Task: estimate the GW (G₀W₀@PBE) result for ordered In₀.₂Ga₀.₈As (I4̄, No. 82).
Answer: calculated direct gap Eg,dir 0.959 eV
In experiments on In0.2Ga0.8As (alloy, F-43m), the band gap is 1.13 eV (film, 300 K, direct; epitaxial single crystal on (100) GaAs, n = 1e17-1e18 cm-3, electroreflectance).

Task: estimate the PBE0@PBE result for Tl₂InGaF₆ (Fm3̄m, No. 225).
Answer: calculated direct gap Eg,dir 3.522 eV

Q: What does HSE06@PBE give for SrMgSe₂ (R3̄m, No. 166) (-0.75% isotropic strain within the (0001) plane)?
A: The calculated direct gap Eg,dir is 3.394 eV.

Q: What does DFT-PBEsol give for B2Al3N5 (R3m)?
A: The calculated direct gap Eg,dir is 3.813 eV.

Q: What does DFT-HSE06 give for Sr₂CaF₆ (Immm, No. 71) (at p = 15 GPa)?
A: The calculated direct gap Eg,dir is 10.14 eV.

Q: What does HSE06@PBE give for a sheet of In2S3?
A: The calculated direct gap Eg,dir is 1.984 eV.

Q: What does HSE06@PBE give for Mg₂ZnO₃ (P3̄m1, No. 164)?
A: The calculated direct gap Eg,dir is 5.089 eV.

Q: What does PBEsol+D3(BJ) give for Na₂CuP (Cmcm, No. 63) (uniaxial [100] strain of -1.2%)?
A: The calculated direct gap Eg,dir is 0.734 eV.

Q: What does DFT-r2SCAN give for GeSi₁₁ (Pmm2, No. 25) (uniaxial [010] strain of +3%)?
A: The calculated direct gap Eg,dir is 0.475 eV.

Task: estimate the DFT-PBE result for ordered MgS₀.₅Se₀.₅ (P4/mmm, No. 123) (uniaxial [110] strain of -0.75%).
Answer: calculated direct gap Eg,dir 2.237 eV

Task: estimate the mBJ result for ScAl3O6 (Cm) (+2.4% biaxial strain in the (100) plane).
Answer: calculated direct gap Eg,dir 5.506 eV

Q: What does DFT-PBEsol give for MgZnGe₂O₆ (R3, No. 146) (in the MgZnSn₂O₆ lattice)?
A: The calculated direct gap Eg,dir is 1.796 eV.

Q: What does DFT-PBEsol give for wurtzite tin carbide?
A: The calculated direct gap Eg,dir is 0.965 eV.

Q: What does DFT-PBE give for a sheet of ordered W₀.₂₅Mo₀.₇₅O₃ (+1% equibiaxial in-plane strain)?
A: The calculated direct gap Eg,dir is 2.751 eV.

Q: What does HSE06@PBE give for ordered Mg₀.₄Zn₀.₆O (Cm, No. 8)?
A: The calculated direct gap Eg,dir is 3.478 eV.
In the lab, Mg0.4Zn0.6O (alloy, wurtzite, P63mc) shows an optical gap of 4.35 eV (film, 298 K, direct-gap plot, excitonic edge, barrier layer, optical transmittance).

Q: What does GW (G₀W₀@PBE) give for bromellite (beryllium oxide)?
A: The calculated direct gap Eg,dir is 10.19 eV.
Experimentally, BeO (P63mc) has a band gap of 10.6 eV.

Q: What does DFT-PBE give for cubic barium stannate (Pm3̄m, No. 221) (initial space group R3m)?
A: The calculated direct gap Eg,dir is 1.262 eV.
Measurements on it find a smallest direct gap of 3.1 eV (cubic perovskite, single crystal, optical transmission).

Task: estimate the DFT-HSE06 result for a sheet of ordered W₀.₅Mo₀.₅S₂ (+2% equibiaxial in-plane strain).
Answer: calculated direct gap Eg,dir 2.121 eV

Task: estimate the DFT-HSE06 result for a sheet of ZrTiS₂Se₂ (remark: doubtful: the step to a band edge, which was taken from another method's bands, may not hold here).
Answer: calculated direct gap Eg,dir 0.773 eV

Q: What does GFN1-xTB (tight binding) give for W2SSe3 (P3m1)?
A: The calculated direct gap Eg,dir is 1.667 eV.

Q: What does DFT-PBEsol give for SnClF (tin(II) chloride fluoride) (P6₃/mmc, No. 194)?
A: The calculated direct gap Eg,dir is 2.384 eV.

Task: estimate the GW (G₀W₀@PBE) result for CuBiO₂ (P3m1, No. 156).
Answer: calculated direct gap Eg,dir 1.474 eV

Task: estimate the DFT-r2SCAN result for InGa5P6 (Cm).
Answer: calculated direct gap Eg,dir 1.813 eV

Q: What does PBE0@PBE give for orthorhombic potassium niobate (+1.5% shear, axes [001] and [010])?
A: The calculated direct gap Eg,dir is 5.543 eV.